Calculations on TiYGe(100) [I4/mmm] (8.0 Å slab) with r2SCAN+rVV10 yield a magnetic moment per atom of 0.63 μ_B/atom.

With HSE06, we obtain for CuFe3Sc2(10-10) [P63/mmc] (12.5 Å slab) a magnetic moment per atom of 1.11 μ_B/atom.

Calculations on a two-dimensional (2D) nanosheet of SnV2ZrSe8 [C2] (1 layer thick) with rVV10 yield a magnetic moment per atom of 0.17 μ_B/atom.

With r²SCAN, we obtain for CrZrGe(10-10) [P-62m] (17.5 Å slab) a magnetic moment per atom of 0.76 μ_B/atom.

With PBEsol, we obtain for PtU(11-20) [R-3m] (8.5 Å slab) a magnetic moment per atom of 0.74 μ_B/atom.

With r²SCAN, we obtain for TiCsTe2(001) [C2/c] (8.8 Å slab) a magnetic moment per atom of 0.25 μ_B/atom.

With r2SCAN+SOC, we obtain for the (110) surface of MnPd3Al4 [P4/mmm] (4.2 Å film) a magnetic moment per atom of 0.47 μ_B/atom.

With HSE06, we obtain for Al3Ir2Mn(110) [P4/mmm] (8.3 Å slab) a magnetic moment per atom of 0.70 μ_B/atom.

Calculations on CoRb2F4(001) [I4/mmm] (20.5 Å slab) with BLYP yield a magnetic moment per atom of 0.43 μ_B/atom.

With r2SCAN+rVV10, we obtain for Co8Si [I4/mmm] a magnetic moment per atom of 1.54 μ_B/atom.

With optB86b-vdW, we obtain for Al4Co5Ta(101) [P4/mmm] (8.2 Å slab) a magnetic moment per atom of 0.20 μ_B/atom.

Calculations on Al2AgMn(110) [P4/mmm] (9.8 Å slab) with PBEsol yield a magnetic moment per atom of 0.61 μ_B/atom.

Calculations on a two-dimensional (2D) nanosheet of CrTlO2Cl2 [Pmm2] (2-layer slab) with rVV10 yield a magnetic moment per atom of 0.50 μ_B/atom.

With PBEsol, we obtain for CoFe5 [P-3m1] a magnetic moment per atom of 2.25 μ_B/atom.

With PBEsol, we obtain for a (100) slab of praseodymium oxytelluride (Pr2O2Te) [I4/mmm] (4.0 Å slab) a magnetic moment per atom of 0.80 μ_B/atom.

In experiments on Mn3Ge (D0_22, I4/mmm), the saturation moment per atom is 0.23 μB (298 K, composition Mn3.4Ge). Calculations on Mn3Ge [P63/mmc] with HSE06 yield a magnetic moment per atom of 2.45 μ_B/atom.

As measured, EuSe2 (tetragonal, I4/mcm) has a saturation moment per atom of 2.333 μB (single crystal, in a saturating field, 2 K, isothermal magnetisation). Calculations on europium diselenide (EuSe2) [Immm] with PBEsol+SOC yield a magnetic moment per atom of 1.99 μ_B/atom.

With LDA (VWN), we obtain for Co4CrMn7Ge4 [P-43m] (remark: doubtful) a magnetic moment per atom of 0.69 μ_B/atom.

With BEEF-vdW, we obtain for a (110) slab of ZnIr4Fe (≈8 Å thick, Fe → Co substitution at the outermost Fe sites) a magnetic moment per atom of 0.32 μ_B/atom.

With LDA, we obtain for AlCoIr2(11-20) [P3m1] (6.8 Å slab) a magnetic moment per atom of 0.32 μ_B/atom.

With HSE06, we obtain for TaFeSr2O6(010) [P21/c] (11.2 Å slab) (remark: not the ground state) a magnetic moment per atom of 0.50 μ_B/atom.

Calculations on BiMnCsCl6(11-20) [P312] (6.8 Å slab) with PBEsol yield a magnetic moment per atom of 0.56 μ_B/atom.

With PBEsol, we obtain for Pb4Ru2CaSrO12 [P-1] a magnetic moment per atom of 0.16 μ_B/atom.

With PBEsol, we obtain for a (100) slab of Al2PdTi3 (~10 Å thick ({110} of the parent tetragonal lattice), outermost Al replaced by In) a magnetic moment per atom of 0.14 μ_B/atom.

With r²SCAN, we obtain for MnAgSe2(11-20) [R3m] (5.5 Å slab) (remark: not the ground state) a magnetic moment per atom of 1.00 μ_B/atom.

With PBEsol+SOC, we obtain for Cu4U2As5 [I4/mmm] a magnetic moment per atom of 0.25 μ_B/atom.

With r2SCAN+rVV10, we obtain for the (110) surface of Rb3CrH6 [Fm-3m] (12.3 Å film) a magnetic moment per atom of 0.30 μ_B/atom.

With PBEsol, we obtain for the (010) surface of Hf6VZn5 [Cmmm] (20.8 Å film) a magnetic moment per atom of 0.03 μ_B/atom.

Calculations on the (101) surface of Ti4CrGe3 [I4/mcm] (6.6 Å film) with r²SCAN (remark: doubtful) yield a magnetic moment per atom of 0.02 μ_B/atom.

With PBEsol, we obtain for V2Pb3SrO8 [Amm2] a magnetic moment per atom of 0.12 μ_B/atom.

Calculations on GaMnB(110) [Cmmm] (5.5 Å slab) with HSEsol yield a magnetic moment per atom of 0.51 μ_B/atom.

With r²SCAN, we obtain for PtFeCr2Zr8 [C222] a magnetic moment per atom of 0.27 μ_B/atom.